Simulation summary

When the potassium zinc tin oxide K₂ZnSnO₃ (P2₁3) is calculated with r2SCAN, the shear modulus μ is 10 GPa and the modulus of elasticity is 28 GPa. When Sc3MgCo4Si4 (Pm) is calculated with r2SCAN, the enthalpy of formation is -0.67 eV per atom. When Sc₂ZrGe₅Se (Pmmn) is calculated with a learned potential, on a structure that the potential relaxed and DFT didn't, the volume of the MLFF-optimized structure without DFT optimization is 18.31 Å3/atom, the ΔEf with both energy and relaxation from an ML potential instead of DFT is -0.772 eV per atom and the ΔE_MLIP vs. competing phases (MLIP-relaxed, not DFT-relaxed) is 63 meV atom⁻¹. When 4H-gallium arsenide is calculated with r2SCAN, the density ρ is 5.28 g/cm3, the formation energy with respect to competing phases is 5 meV atom⁻¹ and the E_coh per atom is 3.30 eV per atom. As measured, GaAs (cubic, F-43m) has a density of 5.3 g/cm³ (single crystal). As measured, GaAs (zincblende, F-43m) has a cohesive energy of 3.25 eV per atom. We ran an optimally tuned hybrid with spin-orbit coupling on Cs₄SnTe₃Se (Pnma) and found that its computed bandgap energy is 2.98 eV. When Lu₇ZrNiCuGe₆ (P1̄) is calculated with r2SCAN, the computed bandgap energy is 0.00 eV. We ran r2SCAN on the manganese tin boride Mn₆Sn₂B (Fm3̄m) and found that its density ρ is 7.06 g/cm3, its formation energy with respect to competing phases is 64 meV atom⁻¹, its E_coh per atom is 3.64 eV per atom and its total density of states (TDOS) at EF is 0.56 per eV per atom. When the scandium hafnium nitride Sc₁₃Hf₁₅N₂₉ (P1) is calculated with r2SCAN+rVV10, the incompressibility is 249 GPa. When the (321) surface plane of HfTi₃Ru₄ intermetallic (Im3̄m) is calculated with r2SCAN, the surface formation energy is 2.85 J/m2. When Cu₃Al₃Si₅P₈Se₄ (I4̄) is calculated with HSE06, the volume is 19.8 Å3/atom. We ran vdW-DF-cx on Bi2S3 (R-3m) and found that its density ρ is 6.65 g/cm3 and its formation energy with respect to competing phases is 26 meV atom⁻¹. Experiment gives Bi2S3 (bismuthinite, Pnma) a density of 6.78 g/cm³. We ran r2SCAN on Co₇Al intermetallic (Fm3̄m) and found that its total magnetic moment per atom is 1.46 μ_B/atom. When the (111) surface plane of LuNi₄Ag intermetallic (F4̄3m) is calculated with RPBE (remark: on the Ni side of (111), next to Ni), the RPBE energy barrier for dissociative chemisorption of NH₃(g) is 0.58 eV, the RPBE activation energy for NH₃* dissociation is 0.81 eV, the NH₃ dissociation TS energy (RPBE) is 0.58 eV and the E_ads(dissociated NH₃, adjacent fragments, RPBE) is -0.64 eV. When the (310) surface of Ba2Sc2O5 (Ima2) is calculated with r2SCAN, the surface formation energy is 1.11 J/m2. We ran r2SCAN on magnesium hydride (P3̄m1) and found that its volume is 12.0 Å3/atom. As measured, MgH2 (P42/mnm) has a volume of 10.27 Å³/atom (diffraction). When ZrBi intermetallic (P6₃/mmc) is calculated with r2SCAN+rVV10, the enthalpy of formation is -0.45 eV per atom. We ran r2SCAN on the (20-1) surface of Ru2Ir2Si3As (P21/c) and found that its surface formation energy is 1.75 J/m2. When the nickel gallium antimonide Ni₃GaSb (P6̄m2) is calculated with r2SCAN+rVV10, the incompressibility is 165 GPa. When K₄Cu₂Te₂S (Pbcn) is calculated with r2SCAN, the density ρ is 2.89 g/cm3, the formation energy with respect to competing phases is 60 meV atom⁻¹ and the E_coh per atom is 2.95 eV per atom. When the (311) surface plane of zirconium germanide Zr₅Ge₂ (C2/c) is calculated with r2SCAN, the electron work function is 3.86 eV. We ran r2SCAN on the (111) surface of CaAgAsO4 (Cmcm) and found that its surface formation energy is 0.71 J/m2. When Ho₄Si₂As₃ (P3̄m1) is calculated with r2SCAN (remark: 4f moments left out), the total magnetic moment per atom is 0.00 μ_B/atom. When TiGe₂O₆ (Pbcn) is calculated with r2SCAN, the shear modulus μ is 128 GPa and the modulus of elasticity is 329 GPa. We ran HSE06 on Ge₃SiTe₄ (Pmn2₁) and found that its computed minimum direct band gap is 0.50 eV. When MgGa₂SiP₄ (I4̄2m) is calculated with r2SCAN, the volume is 20.6 Å3/atom. We ran r2SCAN on MgFeSi₂N₄ (P2₁) and found that its total magnetic moment per atom is 0.00 μ_B/atom. We ran HSE06 on cesium sulfide (I4/mcm) and found that its computed minimum direct band gap is 1.63 eV. When Cs₉K₃B₂₄O₄₀Br₄ (R3m) is calculated with PBE0, the volume is 14.5 Å3/atom. We ran r2SCAN on the palladium zirconium oxide PdZrO₄ (Cmmm) and found that its volume is 11.8 Å3/atom. We ran r2SCAN on Sr2NiSbO6 (I4/m) (element: O, face: (0 0 1)) and found that its surface oxygen vacancy formation energy is 1.29 eV. We ran r2SCAN on Hf₄Ge₂Si₄SbTe (Amm2) and found that its density ρ is 9.08 g/cm3, its formation energy with respect to competing phases is 62 meV atom⁻¹, its E_coh per atom is 5.29 eV per atom and its total density of states (TDOS) at EF is 0.22 per eV per atom. We ran r2SCAN on AlHf3N2 (P63/mmc) and found that its enthalpy of formation is -1.41 eV per atom.